| crystal | space group | system | functional | remark | result | lab value |
|---|---|---|---|---|---|---|
| Ba3AlNbO7 | I4mm | neutral Ba interstitial, 24-atom cell, from the pure elements | PBE | doubtful: it includes the strain energy of another functional's geometry | formation energy 6.03 eV | - |
| In4NP2As | R3m | - | PET-OMat-S+D3(BJ) (machine-learned potential) | - | E_form -0.02 eV per atom | - |
| PbSnCdCl6 | P312 | - | PET-OMat-S (machine-learned potential) | - | G_VRH 9.76 GPa; Young's modulus (Voigt–Reuss–Hill average) 26.66 GPa; highest Γ-point phonon frequency of the simulation cell 231.0 cm-1; alloy formation enthalpy from the P-31m parent compounds CdSn2Cl6 and CdPb2Cl6 -0.095 meV/atom; Voigt-Reuss-Hill Poisson ratio ν_VRH 0.366; longitudinal wave velocity of the polycrystalline aggregate 3.373 km/s | - |
| (11-20) CdPbSeTe surface | R3m | 6.5 Å thick layer | HSE06@PBE | - | ionization potential 5.38 eV | - |
| C (carbon) | Fd-3m | (1 1 0) facet, H-terminated 5.1 Å slab | PBEsol | - | theoretical smallest valence-to-conduction band gap at the same k-point 2.381 eV | bulk C (diamond, Fd-3m): smallest direct gap 7.4 eV (300 K) |
| NiPd | - | slab model of the (110) surface, ~9 Å slab cut parallel to {100} of the cubic parent structure, with Pt occupying the outermost Pd sites | PBEsol | - | nearest-neighbor distance averaged over all atoms 2.558 Å; geometric thickness (center to center of the outermost atoms) 7.534 Å; substituent–host NN distance in the slab 2.557 Å | - |
| (11-20) TaHfN2 surface | P-6m2 | 7.5 Å thick layer | PET-OMAD-S (machine-learned potential) | - | γ_surf 2.52 J/m2 | - |
| W4CdZnMg2O16 | C2 | - | PBEsol | - | CBM effective mass 2.10 m_e | - |
| cubic sodium sulfide | - | - | r2SCAN | - | average volume per atom 23.1 Å³ per atom | volume 23.39 Å³/atom (diffraction) |
| Sn2Ni2CuAg3 | Amm2 | neutral Ni(Cu), 32-atom supercell | PBEsol | - | average outward breathing displacement of the defect's nearest neighbours -0.060 Å; largest displacement magnitude among host-lattice atoms 0.498 Å | - |
| SnTiS4 | Cm | two-dimensional structure, 1 ML | MACE-MPA-0 (machine-learned potential) | doubtful: it includes the strain energy of another functional's geometry | E_form -0.76 eV per atom | - |
| In6PAs5 | Cm | neutral As vacancy (site 5 of 5), 36-atom cell, from the pure elements | PBEsol | - | formation energy 2.41 eV | - |
| ZnHgC2O6 | R-3 | Bi(Hg), site fraction 1/4 | PBE | - | lattice constant a 4.928 Å; unit cell dimension c 16.60 Å; average of the 6 shortest interatomic distances from the doping site 2.424 Å; atomic volume change ΔΩ/Ω_0 3.231 % | - |
| (0 1 0) arsenopyrite iron arsenic sulfide surface | - | 11.2 Å thick layer | PBEsol | doubtful | CBM depth below vacuum 4.75 eV | - |
| Al3BN4 | - | two-dimensional structure | HSE06 | - | CBM depth below vacuum 2.03 eV | - |
| Si4GeC3 | P-43m | - | PBEsol | doubtful | DOS within ~0.4 eV of E_F 0.126 states/eV per atom | - |